Resistivity at 300 K: theory against experiment

AlTi4N3 (P63/mmc)
- calculated, DFT (PBEsol): 42.87 μΩ cm
- calculated, phonons alone in r2SCAN, at 300 K: 45.32 μΩ cm
- calculated, DFT (r2SCAN): 45.31 μΩ cm
- measured: 261 μΩ cm (295 K, research group's compilation)
- measured: 200 μΩ cm (ceramic)

BaSn3 (P63/mmc)
- calculated, PBEsol+SOC: 35 μΩ cm
- calculated, DFT (PBEsol): 31.37 μΩ cm
- calculated, DFT (r2SCAN): 41.39 μΩ cm
- measured: 200 μΩ cm (single crystal, 300 K, four-probe)

ε-TaN (P-62m)
- calculated, DFT (PBEsol): 10.69 μΩ cm
- calculated, the Boltzmann equation for a metal (on r2SCAN's electron-phonon coupling, with PBEsol's spin-orbit correction): 12.14 μΩ cm
- calculated, DFT (r2SCAN): 11.28 μΩ cm
- calculated, PBEsol+SOC: 12 μΩ cm
- measured: 128 μΩ cm (ε)

C49 TiSi2
- calculated, DFT (r2SCAN): 17.05 μΩ cm
- calculated, phonons alone in r2SCAN, at 300 K: 17.19 μΩ cm
- calculated, DFT (PBEsol): 15.54 μΩ cm
- measured: 60 μΩ cm (C49)